{"compound": "monoclinic Ga2Sc2SiO8", "space_group": "No. 12", "method": "GGA-PBEsol", "remark": "doubtful", "direction-averaged hole mass mh (harmonic mean) [m0]": 4.427}
{"compound": "InGa3O6", "space_group": "R3", "method": "DFT-LDA", "electron effective mass m* [m0]": 0.22}
{"compound": "Bi2Pd", "space_group": "I4/mmm", "method": "PBE+D3(BJ)", "remark": "without LO-TO splitting", "highest-frequency Γ mode without LO–TO splitting [cm^-1]": 108}
{"compound": "corundum-type In2O3", "space_group": "No. 167", "method": "HSE06@PBE", "calculated direct band gap [eV]": 2.644, "expt.": "In2O3 (Ia-3): band gap 2.6 eV"}
{"compound": "layered perovskite VSr2O4", "method": "r²SCAN", "atomic volume [Å³ per atom]": 13, "expt.": "volume 13.22 Å³/atom (diffraction)"}
{"compound": "chalcopyrite GaAgSe2", "system": "+1.6% uniaxial deformation along [100]", "method": "GGA-PBEsol", "atomic volume [Å³ per atom]": 25, "expt.": "unstrained GaAgSe2 (I-42d): volume 24.26 Å³/atom (diffraction)"}
{"compound": "tetragonal TiMgO3", "space_group": "No. 99", "system": "pressure: 10 GPa", "method": "r²SCAN", "relative volume variation [%]": -10.14}
{"compound": "rhombohedral CrF3", "space_group": "No. 167", "system": "+3.6% isotropic strain within the (0001) plane", "method": "GGA-PBEsol", "net magnetization [μB per atom]": 0.8}
{"compound": "orthorhombic Zn2PbSeTe2", "space_group": "No. 44", "method": "mBJ", "remark": "doubtful", "direction-averaged hole mass mh (harmonic mean) [m0]": 0.528}
{"compound": "monoclinic Sb2SeTe2", "space_group": "No. 12", "system": "+1% isotropic strain within the (001) plane", "method": "GGA-PBEsol", "E_strain [meV per atom]": 0.953, "mean in-plane stress σ∥ (positive = tensile) [GPa]": 0.530}
{"compound": "hexagonal NbTaC2", "space_group": "No. 187", "system": "ordered P-6m2 structure with 33% unlike-atom pairs", "method": "GGA-PBE", "ΔEf [eV per atom]": -0.5}
{"compound": "trigonal Mo2S3Te", "space_group": "No. 156", "system": "-1% uniaxial deformation along [11-20]", "method": "rVV10", "avg. transverse strain εT [%]": 0.210}
{"compound": "tetragonal Co6WTi", "space_group": "No. 123", "method": "GGA-PBE", "atomic volume [Å³ per atom]": 11}
{"compound": "tetragonal Pd2LaP2", "space_group": "No. 139", "method": "GGA-PBEsol", "density [g/cm3]": 8.042, "avg. NN distance rNN [angstrom]": 2.523, "lattice parameter along the a axis [angstrom]": 4.156, "c-axis lattice parameter [angstrom]": 9.889, "⟨d⟩ from the Pd site to its 4 NNs [angstrom]": 2.474, "expt.": "a = 4.188, c = 9.857 Å"}
{"compound": "hexagonal Sn4CrMo", "space_group": "No. 180", "method": "GGA-PBE", "atomic volume [Å³ per atom]": 21}
{"compound": "rhombohedral SnSi4C5", "space_group": "No. 160", "system": "+6.75% shear deformation between [1-100] and [0001]", "method": "GGA-PBE", "avg. NN distance rNN [angstrom]": 1.909, "smallest first-neighbour distance of tin [angstrom]": 2.049, "maximum distance from Sn to its first-shell neighbors [angstrom]": 2.222}